| formula | space group | case | method | remark | result | experiment |
|---|---|---|---|---|---|---|
| Zr3Ti2VCu2 | C2 | - | PBEsol+DMFT | - | largest long-lived d-shell local moment in the paramagnetic state 1.174 μ_B; largest instantaneous d-shell magnetic moment 2.269 μ_B; quasiparticle mass renormalization 1.501 | - |
| FePdSb | P4/nmm | spins 90° spiral | HSE06 | - | DOS within ~0.4 eV of EF 0.376 states/eV per atom; largest atomic spin magnetic moment 3.146 μ_B | - |
| Ag2Bi2ZrO4Se2 | I4/mmm | - | GGA-PBEsol | - | optical absorption threshold at 10 per micron 1.485 eV; reflectance at 589 nm 36.17 %; refractive index at a wavelength of 589 nm 3.863; refractive index at a wavelength of 193 nm 1.806; Im(ñ) at 193 nm 1.898 | - |
| C4H7BrClNS2 | Cc | at 1 GPa | HSE06+D3 | - | maximum first-shell H–neighbour separation r_max 1.094 Å; relative volume change -6.779 % | - |
| NiAs-type platinum monobismuthide | - | - | HISS+SOC | - | atomic volume 22.4 Å³ per atom | volume = 22.13 Å³/atom (diffraction) |
| Co5CuAl4 | P4/mmm | at 10 GPa | r²SCAN | - | net spin moment 0.14 μB/atom | - |
| Ba2Mg2As2O | I4/mmm | - | LDA | - | effective mass of electrons 0.15 m_0 | - |
| SiSb4Te7 | P-3m1 | - | r2SCAN+rVV10 | - | Hill-averaged shear modulus GH 22.23 GPa; Young's modulus (Voigt–Reuss–Hill average) 54.17 GPa; C11 81.68 GPa; C12 18.49 GPa; C13 18.46 GPa | - |
| hcp Ru | P63/mmc | -0.8% biaxial strain in the (0001) plane | sX-LDA | - | calculated band gap 0.00 eV | unstrained Ru (P63/mmc): band gap = 0 eV (a metal, no gap) |
| Zr5NbC5 | C2/m | -0.75% uniaxial strain along [001] | r²SCAN | - | atomic volume 13.8 Å³ per atom | - |
| Fe3Co2 | P-3m1 | -4.5% biaxial strain in the (0001) plane | LDA | - | DOS within ~0.2 eV of EF 1.091 states/eV per atom; spin polarisation near the Fermi level -17.21 %; largest atomic spin magnetic moment 2.505 μ_B | - |
| CrMn2I6 | C2/m | - | LDA | - | largest atomic spin magnetic moment 4.585 μ_B | - |
| rubidium hexafluorotantalate | R-3m | - | PET-MAD-S 1.6 (machine-learned potential) | - | C11 26.75 GPa; C12 12.91 GPa; C13 8.76 GPa; C33 25.76 GPa; C44 1.75 GPa | - |
| CaTiIrAl | F-43m | - | GGA-PBEsol | - | atomic volume 16.5 Å³ per atom | - |
| Ag2Zn3Al3 | R32 | - | GGA-PBEsol | - | E_form -0.04 eV/atom | - |
| CB4Cl6O | R3m | - | r2SCAN+D4 | - | calculated min. direct gap 4.570 eV | - |
| Ni3GeTe4 | I-42m | - | PET-OMat-S (machine-learned potential) | - | bulk modulus B 61 GPa | - |
| Ir2Co3PtAl2 | Pmmm | +1% biaxial strain in the (001) plane | HSE06 | - | net spin moment 0.87 μB/atom | - |
| Zn4SSe3 | Amm2 | -1% uniaxial strain along [010] | r²SCAN | - | maximum first-shell S–neighbour separation r_max 2.377 Å; average Poisson strain 0.281 % | - |
| MnAg3 | P4/nmm | - | GGA-PBEsol | - | E_form 0.17 eV/atom | - |
| cadmium selenide | Fm-3m | -1.5% uniaxial strain along [001] | MACE-MPA-0 (machine-learned potential) | - | atomic volume 23.5 Å³ per atom | unstrained CdSe (P63mc): volume = 28.05 Å³/atom (diffraction) |
| Li2InICl2 | I-42m | - | PET-MAD-S 1.6 (machine-learned potential) | without LO-TO splitting | highest phonon wavenumber at q = 0 (without LO–TO splitting) 392 cm⁻¹ | - |
| Zr4Te5S | C2/m | - | PET-OMAD-S (machine-learned potential) | - | bulk modulus B 56 GPa | - |
| SnGeS2Se2 | Cm | +1% biaxial strain in the (100) plane | PET-MAD-S 1.6+D3(BJ) (machine-learned potential) | - | atomic volume 23.0 Å³ per atom | - |
| YAuOS | Cmme | -1% biaxial strain in the (001) plane | GGA-PBEsol | - | calculated band gap 0.29 eV | - |
| PbB2O4 | Cccm | - | HSE06 | - | calculated band gap 3.68 eV | - |
| PdSBr | C2/m | - | vdW-DF-cx | - | atomic volume 21.8 Å³ per atom | - |
| HfS3 | P21/m | -3% uniaxial strain along [100] | TASK | - | calculated band gap 1.89 eV | unstrained HfS3 (ZrSe3 type, P21/m): optical gap = 2.8 eV (optical absorption) |
| CaSF | C2/m | - | HSE06 | - | calculated band gap 3.47 eV | - |
| FePt2 | I41/amd | spins alternating (110) planes | HSE12s | - | net spin moment 0.00 μB/atom | - |
| wurtzite-derived Zn2PN3 | - | +2% biaxial strain in the (001) plane, other dimensions held | PET-OMAD-S (machine-learned potential) | - | total energy per atom referenced to zero strain 11.02 meV/atom; mean in-plane stress σ∥ (positive = tensile) 8.094 GPa | - |
| orthorhombic cadmium diphosphide | - | at 4 GPa | GGA-PBEsol | - | atomic volume 21.6 Å³ per atom | CdP2 (Pna21) at ambient pressure: volume = 23.07 Å³/atom (diffraction) |